DFT results

We ran rVV10 on C10H14N4O3 (space group P-1, triclinic) (P = 2 GPa) and found that its atomic volume is 8 Å³ per atom. In the lab, C10H14N4O3 (P-1) at ambient pressure shows a volume of 9.83 Å³/atom (298 K, diffraction).
We ran HISS+SOC on GeSeS (space group P4/mbm) and found that its computed band gap is 0.0 eV.
We ran DD-RSH-CAM on Ga2BN3 (space group Imm2, orthorhombic) (P = 7.5 GPa) and found that its computed band gap is 4.9 eV.
When Nb2CSe2 (space group P-3m1) is calculated with rVV10, the formation enthalpy is -0.8 eV/atom.
When Al7PAs2Sb4 (space group R3m, rhombohedral) (P = 2 GPa) is calculated with mTASK, the average electron effective mass is 0.34 m₀.
When GeSiO4 (space group I41md) (-3% biaxial strain in the (001) plane) is calculated with GW (G0W0@PBE), the computed E_g (direct) is 6.181 eV.
When YSc6InN8 (space group C2/m) (+1% biaxial strain in the (001) plane) is calculated with r²SCAN, the lattice constant a is 10.36 Å, the b lattice parameter is 4.643 Å, the lattice constant c is 9.102 Å, the theoretical density is 4.970 g cm⁻³, the mean nearest-neighbour distance is 2.250 Å and the minimum first-shell coordination distance d_min of In is 2.247 Å.
We ran GGA-PBEsol on Pt3Ir2CuAl6 (space group Cmmm, orthorhombic) and found that its D(E) averaged from about 0.4 eV below to about 0.4 eV above E_F is 0.262 states/eV per atom.
When Sn6H18F2N2Pd (space group C2/m) (at 3 GPa) is calculated with r²SCAN+rVV10, the atomic volume is 12 Å³ per atom.
When CoPtNi2Si5 (space group Imm2, orthorhombic) is calculated with GGA-PBEsol, the lattice constant a is 3.781 Å, the b lattice parameter is 3.791 Å, the lattice constant c is 16.62 Å, the theoretical density is 7.136 g cm⁻³ and the mean nearest-neighbour distance is 2.295 Å.
When MnAu5 (space group Pmmn) (+1.2% biaxial strain in the (100) plane) is calculated with GGA-PBEsol, the atomic volume is 17 Å³ per atom.
We ran MACE-MPA-0 (machine-learned potential) on Ta2FeZn (space group P4/mmm) and found that its elastic stiffness constant C44 is 77.85 GPa, its isotropic Poisson ratio (VRH) is 0.366, its polycrystalline longitudinal elastic wave velocity v_l is 4.184 km s⁻¹, its polycrystalline transverse sound velocity is 1.921 km s⁻¹ and its Debye temperature (elastic) is 260.4 K.
We ran r²SCAN+rVV10 on Pt2NiPdSe8 (space group P-1, triclinic) and found that its computed band gap is 0.0 eV.
When CoNi6Sb (space group P4/mmm, tetragonal) (+0.5% isotropic strain within the (110) plane) is calculated with r²SCAN, the lattice constant a is 3.607 Å, the lattice constant c is 7.202 Å, the theoretical density is 9.444 g cm⁻³, the mean nearest-neighbour distance is 2.488 Å, the minimum first-shell coordination distance d_min of Ni is 2.471 Å and the d_max from Ni to its first coordination shell is 2.629 Å.
When GaVSe4 (space group Pnc2) is calculated with GGA-PBEsol, the Debye temperature (elastic) is 278.2 K.
When NiCo6In (space group P4/mmm, tetragonal) (at the lattice parameters of NiCo6Al) is calculated with LDA, the D(E) averaged from about 0.2 eV below to about 0.2 eV above E_F is 1.379 states/eV per atom, the DOS spin polarization near E_F is -61.83 %, the highest spin moment of any atom is 1.508 μB, the magnetocrystalline anisotropy K per atom (K > 0 for an easy axis) is 0.037 meV/atom, the MAE density (easy axis if positive) is 0.570 MJ/m³ and the orbital moment of the most magnetic element is 0.066 μB.